Calculated properties

compound, space group, theory, result, lab value
lithium metasilicate (Li2SiO3), Cmc21, DFT (r2SCAN), lattice constant a 9.360 Å; lattice constant b 5.372 Å; lattice constant c 4.661 Å, "a = 9.36, b = 5.395, c = 4.675 Å (diffraction, on the paper's own axes)"
copper zinc silicon sulfide (Cu2ZnSiS4), Pmn21, r2SCAN+rVV10, lattice constant a 7.280 Å; lattice constant b 6.384 Å; lattice constant c 6.098 Å, "a = 7.437, b = 6.4, c = 6.139 Å (296 K, diffraction, on the paper's own axes)"
orthorhombic tin selenide, Pnma, DFT (PBEsol), lattice constant a 11.434 Å; lattice constant b 4.153 Å; lattice constant c 4.361 Å, "a = 11.48, b = 4.15, c = 4.43 Å (orthorhombic Pnma layered, ceramic, 300 K, Pnma setting, XRD, on the paper's own axes)"
xenotime ytterbium phosphate, -, rVV10, lattice constant a 6.907 Å; lattice constant c 6.083 Å, "a = 6.809, c = 5.964 Å (diffraction)"
NaVSi2O6 pyroxene, -, optB88-vdW, lattice constant a 9.719 Å; lattice constant b 8.714 Å; lattice constant c 5.304 Å; cell angle β 106.14 degrees, "a = 9.634, b = 8.741, c = 5.296 Å (on the paper's own axes)"
Cs2ZnGe3Te8, P212121, DFT (r2SCAN), lattice constant a 8.252 Å; lattice constant b 13.644 Å; lattice constant c 19.023 Å, "a = 8.134, b = 13.114, c = 18.826 Å (293 K, diffraction, on the paper's own axes)"
rhombohedral gallium fluoride, -, DFT (r2SCAN), lattice constant a 4.937 Å; lattice constant c 13.103 Å, "a = 5.012, c = 12.99 Å (293 K, diffraction)"
D023 ZrAl3, I4/mmm, revTPSS, lattice constant a 3.992 Å; lattice constant c 17.191 Å, "a = 3.998, c = 17.28 Å (diffraction)"
cryolite-type potassium hexafluoroyttrate, P21/c, revTPSS, lattice constant a 6.368 Å; lattice constant b 6.622 Å; lattice constant c 11.064 Å; cell angle β 124.37 degrees, "a = 6.338, b = 6.543 Å (single crystal, single-crystal X-ray diffraction, on the paper's own axes)"
RhSn2, I4/mcm, r2SCAN0, lattice constant a 6.408 Å; lattice constant c 5.583 Å, "a = 6.412, c = 5.655 Å (high-temperature form, CuAl2 type (C16), X-ray diffraction)"
mercuric chloride (HgCl2), Pnma, MS2, lattice constant a 13.014 Å; lattice constant b 6.144 Å; lattice constant c 4.345 Å, "a = 12.776, b = 5.986, c = 4.333 Å (on the paper's own axes)"
samarium chromite (SmCrO3), Pnma, HSEsol, lattice constant a 5.470 Å; lattice constant b 7.559 Å; lattice constant c 5.293 Å, "a = 5.482, b = 7.632, c = 5.363 Å (orthorhombic perovskite, Pnma setting, powder XRD, on the paper's own axes)"
Cr5B3, I4/mcm, SCAN, lattice constant a 5.396 Å; lattice constant c 9.855 Å, a = 5.473 Å (tetragonal)
ScSI, Pmmn, vdW-DF3-opt2, lattice constant a 3.881 Å; lattice constant b 5.062 Å; lattice constant c 8.810 Å, -
barium chromate (BaCrO4), Pnma, r2SCAN0, lattice constant a 9.052 Å; lattice constant b 5.518 Å; lattice constant c 7.304 Å, "a = 9.117, b = 5.526, c = 7.335 Å (powder X-ray diffraction at ambient conditions, on the paper's own axes)"
orthorhombic germanium selenide, -, r2SCANh, lattice constant a 11.236 Å; lattice constant b 3.788 Å; lattice constant c 4.642 Å, "a = 10.818, b = 3.833, c = 4.388 Å (powder XRD, on the paper's own axes)"
calcium iodide (CaI2), P-3m1, r2SCAN+rVV10, lattice constant a 4.468 Å; lattice constant c 6.975 Å, "a = 4.48, c = 6.96 Å (diffraction)"
CsSbSe2, P21/c, RPBE, lattice constant a 8.702 Å; lattice constant b 10.790 Å; lattice constant c 7.649 Å; cell angle β 102.62 degrees, -
Cs2AgVS4, Fddd, r2SCAN-L, lattice constant a 5.874 Å; lattice constant b 14.057 Å; lattice constant c 24.293 Å, "a = 5.846, b = 13.943, c = 24.241 Å (diffraction, on the paper's own axes)"
AlB2-type ZrB2, P6/mmm, DFT (PBEsol), lattice constant a 3.155 Å; lattice constant c 3.506 Å, a = 3.17 Å (AlB2 type)
lanthanum calcium oxyborate (Ca4LaO(BO3)3), Cm, r2SCAN0, lattice constant a 8.124 Å; lattice constant b 15.985 Å; lattice constant c 3.618 Å; cell angle β 101.43 degrees, "a = 8.168, b = 16.081, c = 3.63 Å (X-ray diffraction, on the paper's own axes)"
FeB-type LaSi, Pnma, DFT (PBEsol), lattice constant a 8.357 Å; lattice constant b 3.959 Å; lattice constant c 5.985 Å, "a = 8.38, b = 3.99, c = 6.02 Å (diffraction, on the paper's own axes)"
Cs2Cd3Te4, Ibam, vdW-DF-cx, lattice constant a 6.685 Å; lattice constant b 13.116 Å; lattice constant c 15.319 Å, "a = 6.667, b = 13.01, c = 15.39 Å (diffraction, on the paper's own axes)"
bixbyite gadolinium oxide, -, optB86b-vdW, lattice constant a 10.790 Å, "a = 10.812 Å (C-rare earth (bixbyite), not the stable form)"